F1 Mn1 N1 (Pmn21, No. 31); MACE-MPA-0 (machine-learned potential); V/N: 11.8 Å³/atom
Mg2HgZnS4 (Cm), +1.5% biaxial strain in the (010) plane; PET-OMat-S (machine-learned potential); V/N: 23.6 Å³/atom
Ge2 S2 Se1 Te1 (Pm, No. 6), +1% (100) biaxial strain; rev-vdW-DF2; V/N: 23.2 Å³/atom
La1 Na2 Sb1 Se4 (P2/m, No. 10); r2SCAN-L; V/N: 26.9 Å³/atom
Ag3 Sn1 (Imm2, No. 44); MACE-MPA-0 (machine-learned potential); V/N: 19.7 Å³/atom; vs experiment: Ag3 Sn1 (Pmmn): volume = 18.49 Å³/atom (diffraction)
Ca1 Mg1 Mo2 N6 (P1, No. 1); PET-OMAD-S (machine-learned potential); V/N: 13.8 Å³/atom
As1 Bi1 Cu1 K4 Li1 (Cm, No. 8); PET-OMAD-S (machine-learned potential); V/N: 31.3 Å³/atom
Ag1 Au3 Sn3 (Cm, No. 8); DFT (PBEsol); V/N: 21.5 Å³/atom
U3O8 (Cmmm), +2.25% biaxial strain in the (010) plane; DFT (r2SCAN); V/N: 15.8 Å³/atom; vs experiment: unstrained U3O8 (C222): volume = 15.08 Å³/atom (diffraction)
antifluorite dimagnesium carbide, -2.25% (001) biaxial strain; hybrid DFT (HSE06); V/N: 12.6 Å³/atom
Ag9 Cu1 (P4/m, No. 83), -1.5% (100) biaxial strain; GFN1-xTB (tight binding); V/N: 18.3 Å³/atom
La2Cu3ZnSn4 (P-4m2), +0.75% biaxial strain in the (001) plane; DFT (r2SCAN); V/N: 22.0 Å³/atom